crystal	symmetry	case	theory	remark	result	experiment
ordered Hf$_{0.5}$Ti$_{0.5}$O$_2$	I$\bar{4}$m2, No. 119	nitrogen dopant on an oxygen site (N$_\text{O}$) (next to 1 Hf and 2 Ti), 1 in 20	DFT (LDA)	-	net spin magnetisation per cell 1 μB; maximum local spin moment 0.457 μB	-
ordered Cd$_{0.5}$Zn$_{0.5}$Te	R3m, No. 160	neutral zinc vacancy (V$_\text{Zn}$), 28-atom cell	DFT-PBE	-	mean outward displacement of first-shell atoms from the defect site -0.082 Å; maximum displacement of a host atom from its unrelaxed position 0.285 Å	-
Al$_7$AsSb$_6$	R3m, No. 160	-	PET-OMAD-S (machine-learned potential)	-	C$_{44}$ 26.03 GPa; Poisson's ratio (Voigt–Reuss–Hill average) 0.264; Vickers hardness (empirical model) 4.449 GPa	-
BaScO$_2$I	Cmcm, No. 63	(100) surface plane, 12.1 Å film	revPBE	doubtful: it includes the strain energy of another functional's geometry	surface energy σ 0.90 J/m²	-
ZrNbF$_6$	Fm$\bar{3}$m, No. 225	-	DFT-PBE	doubtful	electronic DOS in a window of about ±0.4 eV centered on the Fermi energy 0.835 states/eV per atom	-
SnGe$_4$C	P3m1, No. 156	-	MS2	-	electronic DOS in a window of about ±0.4 eV centered on the Fermi energy 0.168 states/eV per atom	-
TiIn	P$\bar{6}$m2, No. 187	(11$\bar{2}$0) surface plane, 4.6 Å film	PET-OMat-S (machine-learned potential)	-	surface energy σ 0.94 J/m²	-
B13C2	R-3m	neutral B vacancy (next to 2 C), 30-atom cell	DFT (r2SCAN)	-	mean outward displacement of first-shell atoms from the defect site 0.132 Å; maximum displacement of a host atom from its unrelaxed position 0.132 Å	-
MgSiN$_2$	P3m1, No. 156	(11$\bar{2}$0) surface plane, 6.2 Å film	SevenNet-0 (machine-learned potential)	-	surface energy σ 1.01 J/m²	-
ordered CoGe$_{0.25}$Si$_{0.75}$	Amm2, No. 38	-	LAK	-	magnetic moment 0.33 μB per atom	-
LuZrPt3Au	Cm	-	SevenNet-l3i5 (machine-learned potential)	-	ΔH$_f$ -1.03 eV atom⁻¹	-
NiSi	-	(001)-oriented film, about 8 Å thick	DFT-PBE	-	cell length a 3.341 Å; b lattice parameter 5.196 Å; average nearest-neighbour interatomic distance 2.284 Å; vertical distance between the top and bottom atoms 7.172 Å	-
ordered Sc$_{0.8}$In$_{0.2}$N	Immm, No. 71	-	SevenNet-0+D3(BJ) (machine-learned potential)	-	ΔH$_f$ -1.68 eV atom⁻¹	-
HfVS$_4$	P2/m, No. 10	atomically thin sheet, 2 layers	DFT-PBE	-	electronic DOS in a window of about ±0.2 eV centered on the Fermi energy 0.460 states/eV per atom; spin polarisation of the electronic states near the Fermi level 89.94 %; maximum local spin moment 0.991 μB	-
ordered Ge$_{0.25}$Si$_{0.75}$	Cmcm, No. 63	(110) surface plane, 19.0 Å film, hydrogen-capped	DFT (r2SCAN)	-	electron affinity (EA) 3.80 eV	-
ordered Ga$_{0.125}$Al$_{0.875}$	R$\bar{3}$m, No. 166	-	r2SCAN+D3(BJ)-ATM	-	DOS at the Fermi level 0.382 states/eV per atom	-
MoTaSTe$_3$	P3m1, No. 156	-	r2SCAN+rVV10	doubtful	electronic DOS in a window of about ±0.4 eV centered on the Fermi energy 0.466 states/eV per atom	-
VSnO4	Cmmm	neutral Sn vacancy, 24-atom cell	DFT (LDA)	doubtful	electronic DOS in a window of about ±0.4 eV centered on the Fermi energy 0.002 states/eV per atom	-
PbGeBr2I2	P2/m	sheet, 1 layer	HSE03	-	theoretical smallest direct gap 3.091 eV	-
K$_2$Ag$_2$SeTe	P4mm, No. 99	neutral interstitial potassium (K$_\text{i}$), 24-atom cell, from the pure elements	PBE+D4	doubtful: it includes the strain energy of another functional's geometry	E$_f$ 1.94 eV	-
La$_3$LuO$_6$	Cm, No. 8	(010) surface plane, 7.7 Å film	DFT (LDA)	-	valence band maximum below the vacuum level 4.36 eV	-
WN	P6$_3$/mmc, No. 194	(10$\bar{1}$0) surface plane, 4.9 Å film	DFT-PBE	-	work function φ 5.03 eV	WN (phase not stated): work function 5 eV (capacitor top electrode material)
HfTiCo3GeSi3	Pm	-	MACE-MPA-0 (machine-learned potential)	doubtful: it relaxed to a cell whose proportions differ from the given one's by over 8%	cell volume per atom 13.6 Å3/atom	-
L10 PtZn	P4/mmm, No. 123	(110) surface plane, 10.2 Å film	DFT-PBE	-	work function φ 4.66 eV	-
CaAgAs	P6$_3$/mmc, No. 194	(11$\bar{2}$0) surface plane, 8.8 Å film	DFT (r2SCAN)	-	surface energy σ 0.90 J/m²	-
In2AlSbAs2	I-4m2	neutral Al vacancy, under -3% of biaxial strain in the (001) plane (on the ordered crystal's own axes), 30-atom cell	DFT-PBE	-	mean outward displacement of first-shell atoms from the defect site -0.226 Å; maximum displacement of a host atom from its unrelaxed position 0.252 Å	-
B4PN3	P-43m	neutral P-on-N antisite, 64-atom cell	DFT-PBE	-	mean outward displacement of first-shell atoms from the defect site 0.229 Å; maximum displacement of a host atom from its unrelaxed position 0.231 Å	-
CuIn$_2$PS$_2$	I$\bar{4}$m2, No. 119	(100) surface plane, 4.0 Å film	hybrid DFT (HSE06)	-	valence band maximum below the vacuum level 5.71 eV	-
HfTiGe$_2$Si$_2$	C2, No. 5	(100) surface plane, 4.3 Å film	DFT-PBEsol	-	average nearest-neighbour interatomic distance 2.503 Å; film thickness (nucleus to nucleus) 2.629 Å; shortest nearest-neighbor distance 2.435 Å	-
orthorhombic Sr2Si	Pnma	-	DFT-PBE	-	ΔH$_f$ -0.37 eV atom⁻¹	formation enthalpy -119.1 kJ/mol (powder, 298 K, Knudsen effusion mass spectrometry and weight loss)
NiPdSi$_2$	Pmn2$_1$, No. 31	(100) surface plane, 6.8 Å film	DFT-PBEsol	-	average nearest-neighbour interatomic distance 2.284 Å; film thickness (nucleus to nucleus) 4.990 Å; shortest nearest-neighbor distance 2.212 Å	-
MgZn$_2$S$_2$Se	P3m1, No. 156	(11$\bar{2}$0) surface plane, 3.9 Å film	PBE0@PBE	-	theoretical smallest direct gap 4.622 eV	-